Calculated properties

* MgZn2O3 [P3m1]: MS-B86bl volume 12.3 Å^3/atom
* SC16 GaAs [Pa-3]: HSE06 volume 21.1 Å^3/atom [observed: GaAs (F-43m): volume 22.59 Å³/atom (diffraction)]
* Co6Zn3Si2Ge [Cmmm], +2% biaxial strain in the (001) plane: r²SCAN computed band gap 0.00 eV
* LiAgB2Se4 [I-4]: MACE-MPA-0 (machine-learned potential) volume 18.8 Å^3/atom
* In3GaSb4 [I-42m]: MS-PBEl volume 33.9 Å^3/atom
* K2ZnGeCl6 [R3], +1.5% biaxial strain in the (10-10) plane: PBEsol lowest q = 0 optical phonon frequency ν_opt (minus sign if imaginary) 33.02 cm^-1
* N [P63/mmc], +4.5% uniaxial strain along [11-20], other dimensions held: LDA ΔE vs. the undeformed cell 0.049 meV/atom, uniaxial tensile stress (negative in compression) 0.192 GPa
* 4H-GaSe, -2% uniaxial strain along [11-20]: r²SCAN+D3(BJ) computed Eg^dir 1.665 eV [observed: GaSe (P63mc): band gap 2.3 eV (film, 3 layers, 77 K, scanning tunnelling spectroscopy)]
* BaMgSF2 [P4mm]: MS2 formation energy -2.90 eV/atom
* Sr2SnGaSi [Pm]: HSE06 (remark: without LO-TO splitting) highest-frequency Γ mode without LO–TO splitting 350 cm^-1
* SrPdH4 [Immm], +3% shear strain between [001] and [100]: LDA computed band gap 1.07 eV
* Hf2PtS4Se2 [P3m1]: HSE06+D3(BJ) computed Eg^dir 1.684 eV, VRH shear modulus G 35.44 GPa, isotropic Young's modulus in the Voigt–Reuss–Hill (VRH) scheme 86.12 GPa, single-crystal elastic constant C11 165.8 GPa, single-crystal elastic constant C12 36.36 GPa, single-crystal elastic constant C13 17.46 GPa
* CuNiSn4 [P4/mmm]: HISS density of states N(E) averaged over approximately EF ± 0.2 eV 0.320 states/eV per atom
* CdInGa4 [I-4m2]: PBEsol density of states N(E) averaged over approximately EF ± 0.4 eV 0.388 states/eV per atom, frequency of the highest optical mode at Γ in the computed cell 218.9 cm^-1
* Sn3Ge3SiC [Pm]: PBEsol (remark: doubtful: this method may have relaxed the cell to another structure than the given one) average Ge nearest-neighbor distance 2.254 angstrom, average Sn nearest-neighbor distance 2.629 angstrom
* Sc2IrNi3 [R-3m]: PBEsol formation energy -0.64 eV/atom